First-principles data

We ran PET-OMAD-S (machine-learned potential) on Ge$_2$BiIn$_3$Te$_8$ (space group No. 6) (remark: doubtful: it relaxed to a cell whose proportions differ from the given one's by over 8%) and found that its volume is 29.0 Å³/atom.

We ran PET-OMat-S (machine-learned potential) on V$_3$Fe$_3$Sn$_2$ (space group No. 187) and found that its volume is 14.7 Å³/atom.

We ran DFT-PBE on InAlO$_3$ (space group No. 146) and found that its volume is 10.8 Å³/atom.

We ran MACE-MPA-0 (machine-learned potential) on In$_3$Al$_3$N$_4$As$_2$ (space group No. 156) (+0.75% (0001) biaxial strain) and found that its volume is 17.4 Å³/atom.

When Fe$_2$Co$_3$Pt$_3$ (space group No. 99) (+0.5% [100] uniaxial strain) is calculated with EAM (force field), the volume is 12.4 Å³/atom.

We ran AM05 on VPO3 (space group R3m) (remark: not the ground state) and found that its volume is 12.4 Å³/atom.

We ran DFT-PBEsol on LaYGa$_2$S$_6$ (space group No. 123) and found that its volume is 20.4 Å³/atom.

We ran PET-OMat-S (machine-learned potential) on PbSb2O6-type strontium metaantimonate (space group No. 162) (-1% [0001] uniaxial strain) and found that its volume is 15.0 Å³/atom. In the lab, unstrained SrSb2O6 (P-31m) shows a volume of 14.35 Å³/atom (294 K, diffraction).